DFT results

crystal & space group & case & expt. & method & calculated E$_{g}$ [eV] \\
\hline
BAlAsSb(11-20) surface & R3m, rhombohedral & thickness t = 7.8 Å & - & HSE03 & 1.09 \\
anatase hafnia(110) surface & I4$_{1}$/amd, tetragonal & thickness t = 4.2 Å & bulk HfO2 (amorphous): band gap 5.7 eV (electron energy loss spectroscopy) & LDA & 2.73 \\
rock-salt lead(II) telluride & Fm-3m, cubic & - & band gap 0.19 eV (rock salt, 4 K, earlier experiment) & revPBE & 0.75 \\
Ti$_{2}$LaKO$_{6}$(100) surface & I-42m, tetragonal & thickness t = 10.9 Å & - & vdW-DF-cx & 2.43 \\
ordered Ta$_{0.5}$Nb$_{1.5}$O$_{5}$ & Pm, monoclinic & - & - & PBE & 2.60 \\
Pb$_{2}$BaAs$_{2}$O$_{8}$ & P1, triclinic & - & - & HSE06@PBE & 4.66 \\
NiCoGe$_{2}$(010) surface & Pmc2$_{1}$, orthorhombic & thickness t = 11.7 Å & - & LDA & 0.00 \\
laurionite-type HPbOBr(100) surface & - & thickness t = 3.6 Å & - & HSE06 & 3.63 \\
ordered Zn$_{0.25}$Cd$_{0.75}$Te & P-43m, cubic & - & - & HSE06@PBE & 1.76 \\
LaSH(100) surface & P4/nmm, tetragonal & thickness t = 8.1 Å & - & revPBE+D3(BJ) & 1.35 \\
Ag3Cr3SeS2Te3 & Cm & - & - & LDA & 0.00 \\
1T-SnSSe & - & - & SnSSe (alloy, P-3m1): band gap 1.59 eV (nanostructure, diffuse reflectance) & HSE06 & 1.44 \\
GeC$_{5}$(11-20) surface & P3m1, trigonal & thickness t = 4.1 Å & - & PBEsol & 0.00 \\
rock-salt magnesium selenide(001) surface & - & thickness t = 10.9 Å & bulk MgSe (zinc blende, F-43m): band gap 4.05 eV (300 K) & HSE06@PBE & 2.93 \\
Ge2SSe & P21/m & - & Ge2SSe (alloy, Pnma): band gap 1.28 eV (optical absorption) & GLLB-SC & 1.67 \\
Ga5AlN6 & P31m & (10-10) surface, 4.8 Å film & - & PBE0@PBE & 3.25 \\